First-principles data

Within SCAN, RbMnTe2 (I-4m2) is found to have a net magnetic moment of 1.00 μB/atom.

Li4CaCdGe2 (R-3m, #166) was studied in SevenNet-0 (machine-learned potential), where its elastic constant C11 equals 66.98 GPa, its elastic constant C12 equals 23.28 GPa, its elastic constant C13 equals 20.50 GPa, its elastic constant C33 equals 45.52 GPa and its elastic constant C44 equals 1.19 GPa.

Within revPBE, Zn4Te3O (P-43m, #215) is found to have a calculated band gap of 0.00 eV.

Within DFT-PBEsol, InGaAl2N4 (P3m1, #156) (under uniaxial strain of +0.5% in the [1-100] direction) is found to have a hole mass (harmonic mean over directions) of 0.689 m_e, an energy relative to the unstrained cell of 0.210 meV/atom and a uniaxial stress, positive in tension of 1.237 GPa.

alpha-LiH2N (I-4) was studied in DFT-r2SCAN, where its lowest optical phonon at the zone centre (negative if imaginary) equals 119.9 cm⁻¹, its mean electronic relative permittivity equals 2.599, its long-wavelength refractive index (mean over directions) equals 1.612 and its birefringence (extraordinary less ordinary index) equals 0.013.

Within DFT-PBEsol, NiIn4 (Ccce, #68) ((001) biaxial strain, ε = +1%) is found to have a volume of 22.4 Å³/atom.

As measured, LiAsSe2 (Cc) has a band gap of 1.06 eV (powder). Within DFT-PBEsol, LiAsSe2 (Cc, #9) is found to have a calculated smallest direct gap of 0.593 eV.

Within DFT-PBEsol, AuHgPbAs2 (Cm, #8) is found to have a density of 10.61 g/cm³, a mean distance to the nearest neighbour of 2.689 Å, a lattice constant a of 11.73 Å, a lattice constant b of 3.583 Å, a lattice constant c of 12.58 Å and a β of the conventional cell of 116.6 °.

Within DFT-HSE06, a sheet of Ga2SeS is found to have a calculated band gap of 3.20 eV.

BaSrHf2O6 (Cmmm) (-0.75% uniaxial strain along [100]) was studied in HSE06@PBE, where its calculated smallest direct gap equals 5.578 eV.

Within PET-OMAD-S (machine-learned potential), Si2GeO6 (C222) (-2% biaxial strain in the (001) plane) is found to have a volume of 14.4 Å³/atom.

Li3Ag2F5 (Immm, #71) ((001) biaxial strain, ε = +0.8%) was studied in DFT-PBEsol, where its longest distance from Ag to its first shell of neighbours equals 2.593 Å and its strain normal to the (001) plane equals -0.640 %.